Simulation summary

* rhombohedral BaTiO3 [R3m]: HSE06 hybrid DFT calculated band gap 3.96 eV [measured: BaTiO3 (perovskite): band gap 3.2 eV (approximate, undoped)]
* Mg5Al2Te8 [I-4m2]: HSE06 hybrid DFT calculated band gap 2.27 eV
* W2Co3Ge [P63/mmc]: r2SCAN meta-GGA calculated band gap 0.00 eV
* potassium tantalum oxide (KTaO3) [R-3], start: r²SCAN: GW (G0W0 from r2SCAN) calculated band gap 7.05 eV [measured: KTaO3 (Pm-3m): band gap 3.6 eV (powder, diffuse reflectance absorption spectroscopy)]
* wurtzite zinc(II) sulfide [P63mc]: HSE06 hybrid DFT calculated band gap 3.44 eV [measured: band gap 3.91 eV (2H, 2 K, gap at Gamma)]
* TlInCl2 [P4/mmm]: HSE06 hybrid DFT calculated band gap 2.11 eV
* Cd3InNS3 [Pmn21]: HSE06 hybrid DFT calculated band gap 1.67 eV
* orthorhombic strontium hafnium oxide [Pnma]: r2SCAN meta-GGA calculated band gap 4.78 eV [measured: SrHfO3 (Pnma): band gap 6.1 eV (film, spectroscopic ellipsometry)]
* barium tetrafluoroborate (Ba(BF4)2) [P-4n2]: G0W0 with spin-orbit coupling calculated band gap 13.34 eV
* Zr6CoGe2 [P-62m]: r2SCAN meta-GGA calculated band gap 0.00 eV
* BeZnGe2As4 [I-4]: G0W0 with spin-orbit coupling calculated band gap 1.36 eV
* c-boron nitride: r2SCAN+rVV10 calculated band gap 4.94 eV [measured: band gap 6.0 eV (cubic, uncertainty 0.5 eV, X-ray emission spectra)]
* Zn4TeS3 [I-42m]: DD-r2SCANH with spin-orbit coupling calculated band gap 2.99 eV
* CdIn3GeN5 [C2221]: HSE06 hybrid DFT calculated band gap 0.95 eV
* Na2AlSi3ON5 [Pc]: r2SCAN meta-GGA calculated band gap 4.34 eV
* Ti9C4 [P31m]: r2SCAN meta-GGA calculated band gap 0.00 eV